Simulation summary

Crystal; Space group; Case; Theory; Remark; Result; measured
Mg3Cd2S3Se2; Imm2; -; BEEF-vdW; -; directionally averaged hole effective mass (harmonic mean) 0.527 m_e; -
Mo3NbHf2; R-3m; +2% biaxial strain in the (0001) plane; PBEsol; -; "DOS within ~0.2 eV of EF 0.604 states/eV per atom; energy relative to the unstrained structure 13.22 meV per atom; average of the two in-plane principal stresses (tension taken as positive) 5.994 GPa"; -
Cd3BeTeS3; Amm2; -; PBEsol0; -; calculated electronic band gap 2.54 eV; -
SrGe3Te4; Pm; on the lattice of BaGe3Te4; revTPSS; -; median optical transition energy 2.464 eV; -
Ti2Al2BaO8; P-3; -; SevenNet-l3i5 (machine-learned potential); -; mean atomic volume 16.9 Å3/atom; -
moganite (silicon dioxide); -; -1.6% biaxial strain in the (010) plane; MACE-MPA-0 (machine-learned potential); -; "energy relative to the unstrained structure 1.810 meV per atom; average of the two in-plane principal stresses (tension taken as positive) -1.334 GPa"; -
Mg4Au3Sn; R-3m; -; r2SCAN; -; mean atomic volume 18.7 Å3/atom; -
TiZr2SrBa2O9; P-3m1; on the lattice of Ba2SrZr2PbO9; r2SCAN; -; electron band mass 0.76 m_e; -
SbBSe; R-3m; -; MACE-MPA-0 (machine-learned potential); doubtful: it includes the strain energy of another functional's geometry; enthalpy of formation 0.47 eV atom⁻¹; -
L10 NiFe; -; -; EAM (force field); -; mean atomic volume 11.3 Å3/atom; volume 11.49 Å³/atom (diffraction)
chalcopyrite zinc tin nitride; I-42d; -; MACE-MPA-0 (machine-learned potential); -; enthalpy of formation 0.01 eV atom⁻¹; -
C2Cl16Si6; P-1; at 1.5 GPa; LDA; doubtful; electron band mass 1.19 m_e; -